ZnSc2S4 [Fd-3m], gap: G0W0, wavelength: 589, thickness: 500 by G0W0 from r2SCAN -> calculated G0W0 band gap to which the spectrum is shifted 2.05 eV; vs experimental value: band gap 2.07 eV (powder, diffuse reflectance)
NaGeCl3 [R-3], gap: G0W0, wavelength: 589, thickness: 500 by G0W0 from r2SCAN -> calculated G0W0 band gap to which the spectrum is shifted 5.99 eV